Simulation summary

Sc₆Zn₂CO in Fm-3m | r2SCAN | volume per atom: 17.3 Å3/atom
InAlCl6 in C2, +0.5% biaxial strain in the (001) plane | HSE06+D3 | volume per atom: 25.6 Å3/atom
GeGa₂O₄ in Ama2 | MACE-MPA-0 (machine-learned potential) | volume per atom: 15.5 Å3/atom
15R-silicon carbide in R3m | vdW-DF-C09 | volume per atom: 10.6 Å3/atom [observed: SiC (P3m1): volume = 10.33 Å³/atom (diffraction)]
Bi₂Si₂O₇ in C2/m | mBEEF | volume per atom: 14.0 Å3/atom
LiSb3O4Cl2 in Amm2, +1% biaxial strain in the (100) plane | AM05 | volume per atom: 16.7 Å3/atom
Ga₂N in I4₁/amd | r2SCAN | volume per atom: 12.8 Å3/atom
Pb₃Hg₂ZnS₆ in P3m1 | PBEsol | volume per atom: 28.0 Å3/atom
beryllia in P6₃/m | LDA | volume per atom: 8.0 Å3/atom [observed: BeO (P63mc): volume = 6.90 Å³/atom (diffraction)]
In3GaB2P6 in P3m1 | r2SCAN | volume per atom: 20.0 Å3/atom
LaPt₄Pd in F-43m | LDA | volume per atom: 17.4 Å3/atom
hcp metallic lead in P6₃/mmc, hexagonal close-packed starting structure | BEEF-vdW | volume per atom: 33.0 Å3/atom [observed: volume = 29.31 Å³/atom (diffraction)]
RbCsSe in P4/nmm | AM05 | volume per atom: 43.3 Å3/atom
Be₂Zn₃Se₄Te in R3m, (11-20) in-plane biaxial strain of -1% | r2SCAN | volume per atom: 21.3 Å3/atom
La₂TiNbGe₂ in P-4m2, (001) in-plane biaxial strain of -1% | AM05 | volume per atom: 22.4 Å3/atom
GeSi2 in P-3m1 | GFN1-xTB (tight binding) | volume per atom: 22.8 Å3/atom
Au₂SiSb in R3m | r2SCAN | volume per atom: 20.8 Å3/atom
ordered LaAgSi₀.₅Sn₀.₅ in P3m1 | r2SCAN | volume per atom: 25.3 Å3/atom
ordered In₀.₈₇₅Al₀.₁₂₅P in R3m | r2SCAN | volume per atom: 25.1 Å3/atom
BiYF₆ in Fm-3m | r2SCAN+D3(BJ)-ATM | volume per atom: 21.8 Å3/atom
Sc₃InS in Pm-3m | PET-MAD-S 1.6 (machine-learned potential) | volume per atom: 22.6 Å3/atom
NbVMo2 in P4/mmm | rSCAN | volume per atom: 15.5 Å3/atom
Bi₂SSe₂ in C2/m | rVV10 | volume per atom: 29.8 Å3/atom
LaCu₂Ga₃ in P6/mmm | HSEsol | volume per atom: 17.0 Å3/atom